Computed values

Compound, Symmetry, Method, Result, experiment
calcium gold antimonide (CaAuSb), "P6₃/mmc, #194", r2SCAN meta-GGA, spectral reflectance R(λ) at 450 nm 48 %; spectral reflectance R(λ) at 550 nm 53 %; spectral reflectance R(λ) at 633 nm 53 %; spectral reflectance R(λ) at 650 nm 54 %, -
Ni₂RhZn₃ intermetallic, "Cmmm, #65", r2SCAN meta-GGA, width of the hyperbolic region 0.00 eV; mean imaginary dielectric constant ε₂ due to interband transitions at wavelengths of 800 to 2500 nm 32, -
Ba2Pd4GaSb3, P-4m2, r2SCAN meta-GGA, computed E_gap 0.00 eV, -
calcium gold germanide (Ca₅Au₂Ge₂), "Cmce, #64", r2SCAN meta-GGA, "real relative permittivity (n² − k²) at 633 nm 2.4; optical dielectric constant (imaginary part, 633 nm) 9.7", -
MgGaON, Pca21, r2SCAN meta-GGA, second-order elastic constant C11 267 GPa; second-order elastic constant C12 110 GPa; second-order elastic constant C13 95.6 GPa; second-order elastic constant C22 244 GPa; second-order elastic constant C23 91.9 GPa; second-order elastic constant C33 279 GPa, -
ScCo3B, Pm-3m, r2SCAN + spin-orbit coupling, spin-only magnetisation 0.07 T, -
BaSrZn2In2, P-3m1, r2SCAN meta-GGA, avg. Bader vol. (Ba) 31.4 Å3; avg. Bader vol. (Sr) 19.2 Å3; avg. Bader vol. (Zn) 26.5 Å3; avg. Bader vol. (In) 35.3 Å3, -
LaIO₅, "C2/c, #15", r2SCAN shifted to the HSE06 gap, static refractive index n(0) 1.91; clamped-ion dielectric permittivity ε(∞) 3.63; real part of the complex refractive index at 589 nm 1.95; Δn (long-wavelength limit) 0.044; optical anisotropy Δn (589 nm) 0.051; Abbe number 30, -
CsCuAl2Br8, P-3, r2SCAN+rVV10, minimum Al–Br interatomic distance 2.31 Å; minimum Cu–Br interatomic distance 2.67 Å; minimum Cs–Br interatomic distance 3.82 Å, -
Mg₂Ag₃Zn intermetallic, "Cmmm, #65", r2SCAN meta-GGA, PDOS(EF) of silver 4d orbitals per eV per atom of Ag 0.024; PDOS(EF) of zinc 3d orbitals per eV per atom of Zn 0.004, -
Cu₂CdGeTe₂Se₂, "Fmm2, #42", r2SCAN+rVV10, PDOS(EF) of copper 3d orbitals per eV per atom of Cu 0.008; PDOS(EF) of cadmium 4d orbitals per eV per atom of Cd 0.00; PDOS(EF) of germanium 4s orbitals per eV per atom of Ge 0.001; PDOS(EF) of germanium 4p orbitals per eV per atom of Ge 0.00; PDOS(EF) of tellurium 5s orbitals per eV per atom of Te 0.00; PDOS(EF) of tellurium 5p orbitals per eV per atom of Te 0.012, -
SrAgSi, P-6m2, r2SCAN meta-GGA, number of electrons in occupied 4d states per Ag atom 9.8; centroid of the occupied Ag 4d PDOS (EF = 0) -5.18 eV; number of electrons in occupied 3p states per Si atom 3.7; centroid of the occupied Si 3p PDOS (EF = 0) -1.66 eV, -
barium platinum germanide (Ba₂PtGe₃), "Fmmm, #69", r2SCAN meta-GGA, mean Bader effective charge QB of Ba 1.29 e; mean Bader effective charge QB of Pt -1.16 e; mean Bader effective charge QB of Ge -0.47 e, -
potassium molybdenum chloride (K₂MoCl₆), "C2/m, #12", HSE06 hybrid DFT, computed E_gap 1.45 eV, -
Y₃Pd₃InAl₂ intermetallic, "Amm2, #38", r2SCAN meta-GGA, second-order elastic constant C44 34.3 GPa; second-order elastic constant C55 48.4 GPa; second-order elastic constant C66 50.0 GPa, -
Ba2SrGa2, P-3m1, r2SCAN meta-GGA, imaginary part of the interband dielectric function at 0.5 eV 70; imaginary part of the interband dielectric function at 0.75 eV 28; imaginary part of the interband dielectric function at 1 eV 24; imaginary part of the interband dielectric function at 1.25 eV 26; imaginary part of the interband dielectric function at 1.5 eV 24; imaginary part of the interband dielectric function at 2 eV 13, -
Mg₄Pd₂In intermetallic, "P6₃/mmc, #194", r2SCAN meta-GGA, PDOS(EF) of palladium 4d orbitals per eV per atom of Pd 0.13; PDOS(EF) of indium 5s orbitals per eV per atom of In 0.046; PDOS(EF) of indium 5p orbitals per eV per atom of In 0.67, -
Sr2YMnS5, Cmc21, r2SCAN meta-GGA, maximum sphere-projected spin moment 3.44 μB; E(best non-AM order) − E(best AM order) -36 meV per magnetic atom, -
copper manganese bromide (Cu₂MnBr₆), "C2/c, #15", r2SCAN+U+rVV10, minimum Cu–Br interatomic distance 2.39 Å; minimum Mn–Br interatomic distance 2.60 Å, -
barium hafnium sulfide (Ba₂HfS₄), "Pnma, #62", r2SCAN+rVV10, energy separation ΔE to the next valence band 0.00 eV, -
GeTe, "Cmcm, #63", r2SCAN+rVV10, V/N 27.6 Å3/atom, GeTe (Fm-3m): volume = 26.81 Å³/atom (diffraction)
strontium magnesium tungsten oxide (Sr₂MgWO₆), "C2/m, #12", r2SCAN meta-GGA, energy above the ground-state hull 0.0 meV per atom; cohesion energy 6.05 eV/atom; theoretical density 6.43 g/cm³; E_form (SOC) -3.013 eV/atom, -
Zr₂TiRh₂In₃ intermetallic, "Amm2, #38", r2SCAN meta-GGA, Fermi-level density of states 0.40 per eV per atom, -
CsNaAgAs, P21/m, r2SCAN+rVV10, energy above the ground-state hull 33 meV per atom; cohesion energy 2.48 eV/atom; theoretical density 4.46 g/cm³, -
calcium nickel gallium silicide (Ca₃NiGa₃Si₂), "P-62m, #189", r2SCAN meta-GGA, avg. Bader vol. (Ca) 13.2 Å3; avg. Bader vol. (Ni) 18.8 Å3; avg. Bader vol. (Ga) 20.1 Å3; avg. Bader vol. (Si) 27.2 Å3, -
barium zirconium oxide (Ba₃Zr₂O₆), "I4/mmm, #139", r2SCAN meta-GGA, wavelength of the reflectance dip 650 nm; reflectance at the dip minimum 10 %, -
K3LiPa2Se6, C2/m, r2SCAN+rVV10 shifted to the HSE06 gap, static refractive index n(0) 2.16; clamped-ion dielectric permittivity ε(∞) 4.69; real part of the complex refractive index at 589 nm 2.27; Δn (long-wavelength limit) 0.113; optical anisotropy Δn (589 nm) 0.146; direct optical absorption onset E_onset at 1 μm⁻¹ 2.36 eV, -
CaPtAl9, P63/mmc, r2SCAN meta-GGA, "real relative permittivity (n² − k²) at 633 nm -11; optical dielectric constant (imaginary part, 633 nm) 37", -
francium rubidium tantalum telluride (Fr₂RbTaTe₄), "I-42m, #121", r2SCAN+rVV10, avg. Bader vol. (Fr) 45.9 Å3; avg. Bader vol. (Rb) 32.4 Å3; avg. Bader vol. (Ta) 19.2 Å3; avg. Bader vol. (Te) 57.5 Å3, -
cesium niobium chloride (Cs₂NbCl₆), "I4/mmm, #139", r2SCAN+rVV10, energy above the ground-state hull 0.0 meV per atom; cohesion energy 3.86 eV/atom; theoretical density 3.55 g/cm³, -
Ca2MnTcN4, Pmmn, r2SCAN meta-GGA, avg. Bader vol. (Ca) 12.6 Å3; avg. Bader vol. (Mn) 12.2 Å3; avg. Bader vol. (Tc) 13.4 Å3; avg. Bader vol. (N) 15.3 Å3, -
calcium yttrium gallium oxide (CaY₂GaO), "P4/mmm, #123", r2SCAN meta-GGA, mean Bader effective charge QB of Ca 1.24 e; mean Bader effective charge QB of Y 1.38 e; mean Bader effective charge QB of Ga -2.43 e; mean Bader effective charge QB of O -1.58 e, -